Task: estimate the SevenNet-0 (machine-learned potential) result for Sr2CaO3 (space group P-3m1).
Answer: min. optical phonon freq. at Γ (imag. as negative) 91.48 cm⁻¹

Q: What does TPSS give for PdTe2 (space group P-3m1)?
A: The min. optical phonon freq. at Γ (imag. as negative) is 76.80 cm⁻¹.

Q: What does GFN1-xTB (tight binding) give for 1T-titanium(IV) selenide (space group No. 164) (pressurized to 3 GPa) (remark: doubtful: it relaxed to a cell whose proportions differ from the given one's by over 8%)?
A: The min. optical phonon freq. at Γ (imag. as negative) is 132.4 cm⁻¹.

Q: What does DFT-PBEsol give for TiMoN₂ (space group No. 123)?
A: The min. optical phonon freq. at Γ (imag. as negative) is -226.9 cm⁻¹.

Task: estimate the PET-OMat-S (machine-learned potential) result for zinc-blende gallium(III) phosphide (space group No. 216) (-2% (001) biaxial strain).
Answer: min. optical phonon freq. at Γ (imag. as negative) 353.9 cm⁻¹

Q: What does PET-OMat-S (machine-learned potential) give for AgIn (space group P-6m2) (+4.5% biaxial strain in the (0001) plane, other dimensions held)?
A: The min. optical phonon freq. at Γ (imag. as negative) is 58.71 cm⁻¹.

Task: estimate the DFT-PBEsol result for TaNiSi (space group No. 216).
Answer: min. optical phonon freq. at Γ (imag. as negative) 239.1 cm⁻¹

Task: estimate the WC result for HYO₂ (space group No. 31).
Answer: min. optical phonon freq. at Γ (imag. as negative) 111.9 cm⁻¹

Q: What does DFT-PBEsol give for β-molybdenum digermanide (space group No. 139)?
A: The min. optical phonon freq. at Γ (imag. as negative) is 192.5 cm⁻¹.

Q: What does DFT-PBE give for ordered AlP₀.₂₅As₀.₇₅ (space group No. 160)?
A: The min. optical phonon freq. at Γ (imag. as negative) is 60.98 cm⁻¹.

Q: What does DFT-PBE give for SrBaZr2O6 (space group P4/mmm)?
A: The min. optical phonon freq. at Γ (imag. as negative) is -93.23 cm⁻¹.

Task: estimate the DFT-PBEsol result for ordered In₀.₅Sc₀.₅N (space group No. 115) (under biaxial strain of +1% in the (001) plane, other dimensions fixed).
Answer: min. optical phonon freq. at Γ (imag. as negative) 163.6 cm⁻¹ and ε_∞ (isotropic average) 6.960

Task: estimate the PET-OMat-S (machine-learned potential) result for ordered Ta₀.₅Nb₀.₅As (space group No. 44) (under biaxial strain of +1% in the (001) plane, other dimensions fixed).
Answer: min. optical phonon freq. at Γ (imag. as negative) 128.2 cm⁻¹

Task: estimate the PBE+D3(BJ) result for Ti₂N₂ClBr (space group No. 25) (-1.5% (001) biaxial strain).
Answer: min. optical phonon freq. at Γ (imag. as negative) 77.88 cm⁻¹

Q: What does SevenNet-l3i5 (machine-learned potential) give for ScGa₂AlN₄ (space group No. 111)?
A: The min. optical phonon freq. at Γ (imag. as negative) is 171.6 cm⁻¹.

Q: What does PET-OMat-S+D3(BJ) (machine-learned potential) give for tetragonal bismuthyl chloride (pressurized to 4 GPa)?
A: The min. optical phonon freq. at Γ (imag. as negative) is 79.16 cm⁻¹.

Task: estimate the DFT-PBE result for wurtzite boron nitride (uniaxially strained by -2.4% along [11̄00]).
Answer: min. optical phonon freq. at Γ (imag. as negative) 471.4 cm⁻¹, ε_∞ (isotropic average) 4.615 and long-wavelength refractive index n_∞ averaged over polarisation directions 2.148
When unstrained BN (cubic, F-43m) is measured, the refractive index is 2.12. When unstrained BN (phase not stated) is measured, the electronic permittivity is 4.5.

Task: estimate the PET-MAD-S 1.6 (machine-learned potential) result for alpha-BiBO (+2.25% (100) biaxial strain) (remark: doubtful: it relaxed to a cell whose proportions differ from the given one's by over 8%).
Answer: min. optical phonon freq. at Γ (imag. as negative) 129.0 cm⁻¹

Task: estimate the MACE-MPA-0 (machine-learned potential) result for hcp Cd (space group P63/mmc) (+2% biaxial strain in the (0001) plane, other dimensions held).
Answer: min. optical phonon freq. at Γ (imag. as negative) 28.60 cm⁻¹

Task: estimate the PET-MAD-S 1.6 (machine-learned potential) result for HgZn₄S₃Se₂ (space group No. 8).
Answer: min. optical phonon freq. at Γ (imag. as negative) 21.47 cm⁻¹

Task: estimate the EAM (force field) result for Fe₃Co₂Ni (space group No. 123).
Answer: min. optical phonon freq. at Γ (imag. as negative) 141.4 cm⁻¹

Task: estimate the DFT-PBE result for frankdicksonite (barium difluoride) (-3% (110) biaxial strain).
Answer: min. optical phonon freq. at Γ (imag. as negative) 169.6 cm⁻¹ and ε_∞ (isotropic average) 2.349
In experiments on unstrained BaF2 (Fm-3m), the electronic permittivity is 2.12 (295 K, infrared reflectivity).

Task: estimate the rigid-ion Morse (force field) result for anatase-type zirconium oxide (at the lattice parameters of SnO₂).
Answer: min. optical phonon freq. at Γ (imag. as negative) 187.5 cm⁻¹

Task: estimate the MACE-MPA-0 (machine-learned potential) result for TaVN2 (space group Pmm2).
Answer: min. optical phonon freq. at Γ (imag. as negative) 136.6 cm⁻¹

Task: estimate the DFT-PBEsol result for calcium titanium oxide (space group No. 221) (at the lattice parameters of SrTiO₃).
Answer: min. optical phonon freq. at Γ (imag. as negative) -165.8 cm⁻¹ and ε_∞ (isotropic average) 6.360
In the lab, unstrained CaTiO3 (Pnma) shows an electronic permittivity of 6 (300 K).

Task: estimate the PET-OMAD-S+D3(BJ) (machine-learned potential) result for B₂NP (space group No. 35) (pressurized to 6 GPa).
Answer: min. optical phonon freq. at Γ (imag. as negative) -115.8 cm⁻¹

Task: estimate the DFT-PBE result for ordered In₀.₅Ga₀.₅Te (space group No. 23) (-3% (001) biaxial strain).
Answer: min. optical phonon freq. at Γ (imag. as negative) -36.16 cm⁻¹

Task: estimate the DFT-PBEsol result for a freestanding sheet of bismuth telluride iodide (ε_biax = +1% in plane).
Answer: min. optical phonon freq. at Γ (imag. as negative) 65.96 cm⁻¹

Task: estimate the DFT (LDA) result for GaAlNP (space group P3m1).
Answer: min. optical phonon freq. at Γ (imag. as negative) 75.69 cm⁻¹

Task: estimate the DFT-PBE result for ordered Ga₀.₅Al₀.₅N (space group No. 156).
Answer: min. optical phonon freq. at Γ (imag. as negative) 182.7 cm⁻¹, ε_∞ (isotropic average) 5.160, long-wavelength refractive index n_∞ averaged over polarisation directions 2.272 and birefringence (n_e − n_o) 0.040
When Ga0.5Al0.5N (alloy, P63mc) is measured, the electronic permittivity is 4.4 (film, in the basal plane, infrared ellipsometry).

Task: estimate the PET-OMat-S (machine-learned potential) result for Sn₂CSi₅ (space group No. 35).
Answer: min. optical phonon freq. at Γ (imag. as negative) 71.14 cm⁻¹

Q: What does DFT-PBEsol give for YSn₃ (space group No. 225) (pressurized to 2 GPa)?
A: The min. optical phonon freq. at Γ (imag. as negative) is 82.06 cm⁻¹.